{"compound": "Ge2 Hf1 Rh3(10-12)", "space_group": "No. 194", "method": "DFT (r2SCAN)", "surface formation energy [J m-2]": 1.84}
{"compound": "CaHfSi2O7", "space_group": "C2", "method": "hybrid DFT (HSE06)", "computed minimum vertical gap between the valence and conduction bands [eV]": 6.95}
{"compound": "Bi1 Pt1 Sb1(100)", "space_group": "No. 198", "method": "DFT (r2SCAN)", "non-dissociative H2O adsorption energy with the r2SCAN functional [eV]": -0.22}
{"compound": "As1 C2 Sc4", "space_group": "No. 166", "method": "DFT (r2SCAN)", "Wulff-averaged surface energy [J m-2]": 0.99, "particle flatness (Wulff model)": 1.35, "elongation of the crystal's equilibrium form": 1, "formation energy of a 5-nanometer particle [eV/atom]": -0.666}
{"compound": "Cs1 Te3 Y1 Zn1", "space_group": "No. 63", "experimental value": "density = 5.229 g/cm³ (orthorhombic, 153 K, X-ray density)", "method": "r2SCAN+rVV10", "crystallographic density Dx [g cm⁻³]": 5.21, "formation energy with respect to competing phases [meV per atom]": -20, "cohesive energy [eV/atom]": 3.70}
{"compound": "Ge1 N2 Ti4", "space_group": "No. 63", "method": "DFT (r2SCAN)", "shear modulus G [GPa]": 114, "Young modulus [GPa]": 288}
{"compound": "Al4 Gd4 O11", "space_group": "No. 6", "method": "r2SCAN (on a learned potential's structures, which DFT didn't relax again where its forces were small, with any size correction from that potential's own relaxations)", "remark": "here with no correction for the supercell's size", "V_O hopping barrier E_mig for the easiest percolating pathway [eV]": 1.52}
{"compound": "wurtzite BeO", "space_group": "P63mc", "experimental value": "volume = 6.90 Å³/atom (diffraction)", "method": "DFT (r2SCAN)", "V/N [Å³ per atom]": 6.9}
{"compound": "Cd3 S1 Se2", "space_group": "No. 36", "method": "r2SCAN+rVV10", "bulk modulus B [GPa]": 57}
{"compound": "TlIn5Se7", "space_group": "P21/m", "method": "r2SCAN+rVV10", "crystallographic density Dx [g cm⁻³]": 6.54, "formation energy with respect to competing phases [meV per atom]": -11, "cohesive energy [eV/atom]": 3.33}
{"compound": "Ba3InN", "space_group": "C2/m", "system": "(310) surface", "method": "DFT (r2SCAN)", "surface formation energy [J m-2]": 0.43}
{"compound": "Nb1 S4 Tl3", "space_group": "No. 217", "method": "r2SCAN+rVV10", "ΔHf [eV/atom]": -0.77}